Calculated properties

Calculations on CsCl-type CdTm [Pm3̄m, cubic] with PBE+D3 yield an energy of formation of -0.33 eV per atom.
Calculations on BaZnF4 [Cmc21] with HSEsol yield an energy of formation of -3.31 eV per atom.
In experiments on CuGaSe2 (I-42d), the formation enthalpy is -316.6 kJ/mol. Calculations on chalcopyrite CGSe [I4̄2d, tetragonal] with PBEsol yield an energy of formation of -0.46 eV per atom.
In the lab, V5Ge3 (I4/mcm) shows a formation enthalpy of -331.8 kJ/mol (tetragonal, 298 K). Calculations on V₅Ge₃ [I4/mcm, tetragonal] with revPBE yield an energy of formation of -0.35 eV per atom.
With PBEsol, we obtain for chalcopyrite lithium indium ditelluride [I4̄2d, tetragonal] an energy of formation of -0.57 eV per atom.
Measurements on FeCo2Si (Fm-3m) find a formation enthalpy of -154 kJ/mol (powder, 298 K, high-temperature direct synthesis calorimetry). With RPA, we obtain for L21 FeCo₂Si (geometry: r2SCAN) (remark: from ferromagnetic hcp Co) an energy of formation of -0.29 eV per atom.
Measurements on SrTiO3 (Pm-3m) find a formation enthalpy of -398.9 kcal/mol, or -3.46 eV/atom. With optB86b-vdW, we obtain for cubic strontium titanium trioxide an energy of formation of -3.39 eV per atom.
As measured, PbCO3 (Pnma) has a formation enthalpy of -1.449 eV/atom (orthorhombic, 298 K). Calculations on aragonite-type lead(II) carbonate with r²SCAN+rVV10, corrected for spin-orbit coupling yield an energy of formation of -1.46 eV per atom.
Experiment gives KBO2 (R-3c) a formation enthalpy of -981.6 kJ/mol, or -2.543 eV/atom (298.15 K). Calculations on potassium metaborate [R3̄c, rhombohedral] with PBE yield an energy of formation of -2.30 eV per atom.
Calculations on hexagonal Sc3In [P63/mmc] with r²SCAN yield an energy of formation of -0.38 eV per atom.
Calculations on InBa₂SbSe₅ [Cmc2₁, orthorhombic] with MS2 yield an energy of formation of -1.26 eV per atom.
Measurements on LaSi (Pnma) find a formation enthalpy of -130 kJ/mol (298 K). With vdW-DF-cx, we obtain for FeB-type lanthanum monosilicide [Pnma, orthorhombic] an energy of formation of -0.78 eV per atom.